Calculated properties

Formula & Space group & System & Method & Remark & Result & experiment \\
\hline
orthorhombic Cs$_{3}$InP$_{2}$ & Ibam, #72 & - & PBEsol & without LO-TO splitting & highest zone-center phonon frequency 263 cm-1 & - \\
hexagonal dinickel germanide & P6$_{3}$/mmc, #194 & +1% biaxial strain in the (0001) plane & LDA & - & volume 11 Å³/atom & - \\
orthorhombic Ag$_{2}$ScF$_{5}$ & Immm, #71 & on the lattice of Ag2AlF5 & r2SCAN & - & lowest optical phonon at the zone centre (negative if imaginary) -174.1 cm⁻¹; mean electronic relative permittivity 2.978; long-wavelength refractive index (mean over directions) 1.726 & - \\
trigonal Zr$_{2}$PtS$_{6}$ & P$\bar{3}$m1, #164 & - & rVV10 & without LO-TO splitting & highest zone-center phonon frequency 338 cm-1 & - \\
Hg2B & P-3m1 & - & PBEsol+D3 & - & density of states within about 0.2 eV of the Fermi level 0.361 states/eV per atom & - \\
SrNa2SiSSe3 & Cm & - & MACE-MPA-0 (machine-learned potential) & without LO-TO splitting & highest zone-center phonon frequency 464 cm-1 & - \\
orthorhombic ordered YIn$_{0.5}$Al$_{0.5}$ & Amm2, #38 & - & r2SCAN & doubtful & mean Fermi velocity 2.919 10⁵ m/s & - \\
monoclinic BAl$_{4}$Sb$_{5}$ & Cm, #8 & - & PET-OMat-S+D3(BJ) (machine-learned potential) & - & elastic Debye temperature 292.6 K & - \\
rhombohedral PdCo$_{2}$Sn$_{4}$ & R$\bar{3}$m, #166 & - & r2SCAN+rVV10 & - & density of states within about 0.2 eV of the Fermi level 0.557 states/eV per atom & - \\
tetragonal YTaAs & I4/mmm, #139 & - & optB88-vdW & - & calculated band gap 0.0 eV & - \\
Cu3Au-type HfPt$_{3}$ & - & -0.75% biaxial strain in the (001) plane & HSE06 & without LO-TO splitting & highest zone-center phonon frequency 172 cm-1 & - \\
PtNi & R-3m & -1% biaxial strain in the (11-20) plane & LDA & - & density of states within about 0.2 eV of the Fermi level 1.646 states/eV per atom; mean Fermi velocity 3.115 10⁵ m/s; spin polarisation near the Fermi level -56.30 %; largest spin moment on one atom 0.718 μB; energy relative to the unstrained cell 3.680 meV/atom; mean in-plane stress, positive in tension -4.572 GPa & unstrained Ni0.5Pt0.5 (alloy, Fm-3m): ordered moment 0.28 μB (for Ni, magnetic diffuse neutron scattering) \\
rhombohedral Hf$_{3}$Ta$_{3}$Sn$_{2}$ & R32, #155 & - & r2SCAN & - & density of states within about 0.4 eV of the Fermi level 1.025 states/eV per atom; highest zone-centre vibration of the computed cell 206.9 cm⁻¹ & - \\
tetragonal SrRh$_{2}$B$_{2}$N & I4/mmm, #139 & at 10 GPa & HSE06 & - & volume 12 Å³/atom & - \\
trigonal ordered In$_{0.375}$Ga$_{0.625}$Se$_{0.625}$S$_{0.375}$ & P3m1, #156 & -0.75% biaxial strain in the (0001) plane & HSE06+D3(BJ) & - & calculated smallest direct gap 1.796 eV; energy relative to the unstrained cell 1.022 meV/atom; mean in-plane stress, positive in tension -0.909 GPa & - \\
ZrMgSi & P-6m2 & on the lattice of ZrZnSi & r2SCAN & - & density of states within about 0.2 eV of the Fermi level 0.155 states/eV per atom; mean Fermi velocity 4.241 10⁵ m/s; Drude plasma energy (mean over directions) 2.131 eV; Drude plasma energy (in the basal plane) 2.119 eV; Drude plasma energy (along c) 2.154 eV; resistivity times mean free path, ρλ (mean over directions) 49.98 10⁻¹⁶ Ω m² & - \\